Computed values

Q: What does PBEsol give for the (010) surface of FeGeSi in Ima2 (11.4 Å film)?
A: The density of states within about 0.2 eV of the Fermi level is 0.544 states/eV per atom, the spin polarisation near the Fermi level is -8.05 % and the largest spin moment on one atom is 1.044 μB.

Q: What does PBEsol give for MnFeNi in P3m1?
A: The density of states within about 0.2 eV of the Fermi level is 1.289 states/eV per atom, the mean Fermi velocity is 2.772 10⁵ m/s, the shear modulus (Hill average) is 142.5 GPa, the Young's modulus (Hill average) is 365.4 GPa, the elastic constant C11 is 525.9 GPa and the elastic constant C12 is 198.5 GPa.
Measurements on MnFeNi (alloy, Fm-3m) find a shear modulus of 76.1 GPa (293 K).

Q: What does rev-vdW-DF2 give for a NbSi4W(100) slab in No. 12 (t_film = 4.0 Å)?
A: The density of states within about 0.2 eV of the Fermi level is 0.919 states/eV per atom.

Task: estimate the PBE result for a CoSc2(101) slab in No. 140 (t_film = 4.2 Å).
Answer: density of states within about 0.2 eV of the Fermi level 1.144 states/eV per atom

Q: What does PBEsol give for a SiTa(0001) slab in No. 194 (t_film = 4.9 Å) (remark: doubtful)?
A: The density of states within about 0.2 eV of the Fermi level is 0.978 states/eV per atom.

Task: estimate the PBE result for an Al6Cu2Ru(10-10) slab in No. 164 (t_film = 7.1 Å).
Answer: density of states within about 0.2 eV of the Fermi level 0.476 states/eV per atom

Q: What does PBE give for the (10-10) surface of Sn2CGe in P63mc (6.8 Å film)?
A: The density of states within about 0.2 eV of the Fermi level is 0.363 states/eV per atom.

Task: estimate the PBEsol result for a CsCl-type AlIr(110) slab (t_film = 8.5 Å).
Answer: density of states within about 0.2 eV of the Fermi level 0.410 states/eV per atom

Q: What does PBEsol give for a Bi2Ca(001) slab in No. 63 (t_film = 6.8 Å) (remark: doubtful)?
A: The density of states within about 0.2 eV of the Fermi level is 0.938 states/eV per atom.

Task: estimate the WC result for a (001) film of TiAu2 (about 13 Å thick).
Answer: density of states within about 0.2 eV of the Fermi level 1.053 states/eV per atom and largest spin moment on one atom 0.286 μB

Task: estimate the PBEsol result for a C3TiZr2(001) slab in No. 71 (t_film = 14.6 Å).
Answer: density of states within about 0.2 eV of the Fermi level 0.284 states/eV per atom

Q: What does PBE give for a PdSn4(001) slab in No. 68 (t_film = 6.5 Å) (remark: doubtful)?
A: The density of states within about 0.2 eV of the Fermi level is 0.525 states/eV per atom.

Task: estimate the PBE result for the (100) surface of Ti3MoN2 in Imm2 (4.1 Å film).
Answer: density of states within about 0.2 eV of the Fermi level 0.806 states/eV per atom

Q: What does r2SCAN give for a Ni3Sb2Sn2(001) slab in No. 12 (t_film = 10.1 Å)?
A: The density of states within about 0.2 eV of the Fermi level is 0.497 states/eV per atom.

Task: estimate the PBEsol result for the (10-11) surface of PtCu4 in R-3m (9.1 Å film) (remark: doubtful: the k-mesh, or the interpolation on it, may be too coarse).
Answer: density of states within about 0.2 eV of the Fermi level 0.404 states/eV per atom

Q: What does PBEsol give for FeB-type zirconium monogermanide?
A: The density of states within about 0.2 eV of the Fermi level is 0.227 states/eV per atom.

Q: What does AM05 give for a C14 Laves phase Re2Y(10-10) slab (t_film = 14.1 Å)?
A: The density of states within about 0.2 eV of the Fermi level is 0.759 states/eV per atom.

Q: What does PBEsol give for an InSn(010) slab in No. 12 (t_film = 5.1 Å) (remark: doubtful)?
A: The density of states within about 0.2 eV of the Fermi level is 0.452 states/eV per atom.

Q: What does PBEsol give for the (100) surface of Ta5MoC6 in C2/m (14.1 Å film)?
A: The density of states within about 0.2 eV of the Fermi level is 0.339 states/eV per atom.

Q: What does PBE+D4 give for SeTe in No. 123?
A: The density of states within about 0.2 eV of the Fermi level is 0.525 states/eV per atom and the mean Fermi velocity is 14.75 10⁵ m/s.

Task: estimate the LDA result for a MoSi6W2(001) slab in No. 71 (t_film = 9.7 Å).
Answer: density of states within about 0.2 eV of the Fermi level 0.513 states/eV per atom

Task: estimate the PBEsol result for a CoCuRu2(110) slab in No. 47 (t_film = 8.4 Å) (remark: doubtful).
Answer: density of states within about 0.2 eV of the Fermi level 1.489 states/eV per atom

Q: What does PBE give for the (110) surface of NaBi in P4/mmm (9.6 Å film)?
A: The density of states within about 0.2 eV of the Fermi level is 0.462 states/eV per atom.

Q: What does PBEsol give for a GeNiPtSi(110) slab in No. 99 (t_film = 4.7 Å)?
A: The density of states within about 0.2 eV of the Fermi level is 0.257 states/eV per atom.